DFT results

zinc-blende cadmium(II) selenide; PET-OMat-S (machine-learned potential); mean lattice thermal conductivity at 300 K 10.37 W/(m K); mean lattice thermal conductivity at 300 K with a single isotope of each element 10.68 W/(m K); vs measured: CdSe (hexagonal, P63mc): thermal conductivity = 0.09 W/(cm K)
rock-salt magnesium sulphide (Fm-3m), -1% biaxial strain parallel to (001); PET-OMat-S (machine-learned potential); mean lattice thermal conductivity at 300 K 16.91 W/(m K); lattice thermal conductivity across the c axis at 300 K 17.59 W/(m K); lattice thermal conductivity along the c axis at 300 K 15.55 W/(m K); mean lattice thermal conductivity at 300 K with a single isotope of each element 17.68 W/(m K)
zinc(II) oxide (ZnO) (F-43m), P = 8 GPa; PBEsol; mean lattice thermal conductivity at 300 K 42.54 W/(m K); mean lattice thermal conductivity at 300 K with a single isotope of each element 47.83 W/(m K); vs measured: ZnO (P63mc) at ambient pressure: thermal conductivity = 54 W/(m K) (300 K, handbook value)
B3 aluminium phosphide; PBEsol; mean lattice thermal conductivity at 300 K 86.25 W/(m K); mean lattice thermal conductivity at 300 K with a single isotope of each element 86.25 W/(m K); vs measured: thermal conductivity = 0.9 W/(cm K) (zincblende)
CaCd2P2 (P-3m1), -1.2% biaxial strain parallel to (0001); PET-OMAD-S (machine-learned potential); mean lattice thermal conductivity at 300 K 3.182 W/(m K); lattice thermal conductivity across the c axis at 300 K 3.438 W/(m K); lattice thermal conductivity along the c axis at 300 K 2.668 W/(m K); mean lattice thermal conductivity at 300 K with a single isotope of each element 3.222 W/(m K)
zinc-blende BP (F-43m), -0.5% uniaxial strain along [111]; PET-OMAD-S (machine-learned potential); mean lattice thermal conductivity at 300 K 460.7 W/(m K); lattice thermal conductivity across the c axis at 300 K 455.8 W/(m K); lattice thermal conductivity along the c axis at 300 K 470.4 W/(m K); mean lattice thermal conductivity at 300 K with a single isotope of each element 511.3 W/(m K); vs measured: unstrained BP (F-43m): thermal conductivity = 540 W/(m K), thermal conductivity = 350 W/(m K) (300 K)
half-Heusler TiPdGe, P = 20 GPa; PET-OMat-S+D3(BJ) (machine-learned potential); mean lattice thermal conductivity at 300 K 39.58 W/(m K); mean lattice thermal conductivity at 300 K with a single isotope of each element 42.33 W/(m K)
B1 calcium sulphide; PBEsol; mean lattice thermal conductivity at 300 K 27.49 W/(m K); mean lattice thermal conductivity at 300 K with a single isotope of each element 29.55 W/(m K)